{"compound": "orthorhombic PdY", "space_group": "Pnma, orthorhombic", "method": "PBEsol+SOC", "average DOS within approximately ±0.2 eV of the Fermi level [states/eV per atom]": 0.633}
{"compound": "tetragonal Pb6ZnBa", "space_group": "P4/mmm, tetragonal", "method": "PET-MAD-S 1.6 (machine-learned potential)", "stiffness matrix element C11 [GPa]": 39.47, "stiffness matrix element C12 [GPa]": 38.92, "stiffness matrix element C13 [GPa]": 30.86, "stiffness matrix element C33 [GPa]": 55.53, "stiffness matrix element C44 [GPa]": -5.25}
{"compound": "rhombohedral In2Pt2Mg3", "space_group": "R-3m, rhombohedral", "method": "MACE-MPA-0 (machine-learned potential)", "formation energy per atom [eV atom⁻¹]": -0.57}
{"compound": "delafossite ScCuO2", "space_group": "R-3m", "system": "+1.5% biaxial strain in the (11-20) plane", "measured": "unstrained ScCuO2 (3-layer polytype, R-3m): optical gap 3.88 eV (powder, UV-vis absorption spectra)", "method": "GGA-PBEsol", "computed electronic band gap [eV]": 2.13}
{"compound": "trigonal In9CuNi5", "space_group": "P31m, trigonal", "method": "GGA-PBEsol", "computed electronic band gap [eV]": 0.00}
{"compound": "Y2Mn2Ga2B", "space_group": "C2/m", "system": "-1% biaxial strain in the (100) plane", "method": "HISS", "remark": "doubtful: it relaxed to a cell whose proportions differ from the given one's by over 8%", "computed electronic band gap [eV]": 0.00}
{"compound": "monoclinic SnSTe", "space_group": "Cm, monoclinic", "method": "rVV10", "formation energy per atom [eV atom⁻¹]": -0.20}
{"compound": "Ta", "space_group": "Pm-3n", "method": "DFT-LDA", "average DOS within approximately ±0.2 eV of the Fermi level [states/eV per atom]": 1.095}